{"formula": "CdPt5As", "sg": "P4/mmm", "case": "on the lattice of CdPt5P", "xc": "PET-OMat-S (machine-learned potential)", "remark": "without LO-TO splitting", "highest zone-center phonon frequency [cm⁻¹]": 245}
{"formula": "spinel Mg2O4Si", "case": "uniaxial [111] strain of -1.5%", "xc": "DFT (PBEsol)", "remark": "without LO-TO splitting", "highest zone-center phonon frequency [cm⁻¹]": 822, "measured": "unstrained Mg2O4Si (Fd-3m): highest zone-centre phonon = 834 cm⁻¹ (Raman)"}
{"formula": "rhombohedral As2Bi3Ga2In3", "sg": "No. 160", "case": "lattice parameters set to In3Ga2As2Sb3 values", "xc": "SevenNet-0 (machine-learned potential)", "remark": "without LO-TO splitting", "highest zone-center phonon frequency [cm⁻¹]": 216}
{"formula": "HgSc4As4Se", "sg": "R3m", "case": "+3% uniaxial strain along [11-20], other dimensions held", "xc": "DFT (PBEsol)", "remark": "without LO-TO splitting", "highest zone-center phonon frequency [cm⁻¹]": 285}
{"formula": "tetragonal Al2Si", "sg": "No. 129", "xc": "DFT (PBEsol)", "remark": "without LO-TO splitting", "highest zone-center phonon frequency [cm⁻¹]": 363}
{"formula": "rhombohedral KLaS2", "sg": "No. 166", "case": "+3% strain along [1-100], no Poisson relaxation", "xc": "r2SCAN meta-GGA", "remark": "without LO-TO splitting", "highest zone-center phonon frequency [cm⁻¹]": 236}
{"formula": "MgGeP2", "sg": "I-42d", "case": "+1.5% shear strain between [100] and [001]", "xc": "r2SCAN meta-GGA", "remark": "without LO-TO splitting", "highest zone-center phonon frequency [cm⁻¹]": 389}
{"formula": "trigonal CGeSi10", "sg": "No. 156", "xc": "SOGGA", "remark": "without LO-TO splitting", "highest zone-center phonon frequency [cm⁻¹]": 720}
{"formula": "tetragonal AgCuHf", "sg": "No. 107", "xc": "DFT (PBEsol)", "remark": "without LO-TO splitting", "highest zone-center phonon frequency [cm⁻¹]": 181}
{"formula": "L12-ordered CoPt3", "case": "+3% biaxial strain in (001), no Poisson relaxation", "xc": "HSE06 hybrid DFT", "remark": "without LO-TO splitting", "highest zone-center phonon frequency [cm⁻¹]": 178}
{"formula": "TiMoCAs", "sg": "P63mc", "xc": "HSE06 hybrid DFT", "remark": "without LO-TO splitting", "highest zone-center phonon frequency [cm⁻¹]": 647}
{"formula": "monoclinic BrCClN2Sr2", "sg": "No. 8", "xc": "r2SCAN meta-GGA", "remark": "without LO-TO splitting", "highest zone-center phonon frequency [cm⁻¹]": 2033}